Calculated properties

Within vdW-DF2, the (100) surface of CaNiO3 (space group I4/mcm) (7.6 Å film) is found to have a DOS within ~0.2 eV of E_F of 0.721 states/eV per atom, a spin polarization near the Fermi level of -40.88 % and a largest local magnetic moment (spin contribution) of 0.353 μB. Within BEEF-vdW, the neutral point defect V(Au) (next to 5 Au, 4 In and 1 Sn) in monoclinic SnIn2Au6 (space group C2/m) (pure-element reservoirs, 27-atom supercell) (remark: doubtful: it includes the strain energy of another functional's geometry) is found to have an energy of formation of -0.1 eV. a (100)-oriented orthorhombic HfCa2O4 surface (space group Pbam) (slab thickness = 11.4 Å) was studied in LDA (remark: doubtful: it includes the strain energy of another functional's geometry), where its E_surf equals 1.5 J m-2. Within PBEsol, the point defect Au(Fe) in cubic PdPtFe4 (space group F-43m) (6.25% Au-doped) is found to have a DOS within ~0.4 eV of E_F of 0.843 states/eV per atom, a spin polarization near the Fermi level of -13.91 %, a total spin magnetic moment of the cell of 38.45 μB and a largest local magnetic moment (spin contribution) of 2.452 μB. Within r2SCAN+D3(BJ), orthorhombic AuCs3Ge4 (space group Pmmn) (remark: doubtful: it includes the strain energy of another functional's geometry) is found to have a formation energy from the elements of -0.3 eV atom⁻¹. Zn3As2O8 (space group P-1) was studied in r2SCAN+D3(BJ), where its atomic volume equals 12 Å3/atom. In the lab, Zn3As2O8 (P21/c) shows a volume of 11.87 Å³/atom (diffraction). The (110) surface of Pt3Sb2 (space group Ibam) (11.1 Å film) was studied in r2SCAN, where its electron work function equals 4.6 eV. wolframite-type VInO4 was studied in RS-DDH, where its theoretical largest gap near E_F equals 3.238 eV and its theoretical HOMO-LUMO gap equals 3.238 eV. orthorhombic Ga5Co2Ba (space group Immm) was studied in r2SCAN, where its formation energy from the elements equals -0.3 eV atom⁻¹. The point defect Si(In) (site 1 of 3) in monoclinic InScN2 (space group Pm) (on 1 of 6 sublattice sites) was studied in PBEsol, where its substitution energy equals -0.4 eV. The neutral point defect V(In) in tetragonal InCu2Au (space group I-4m2) (periodic cell with 36 atoms) was studied in PBEsol, where its DOS within ~0.4 eV of E_F equals 0.302 states/eV per atom. tetragonal Mg4CaGe3 (space group P4/mmm) was studied in HSE03, where its theoretical energy gap equals 0.0 eV.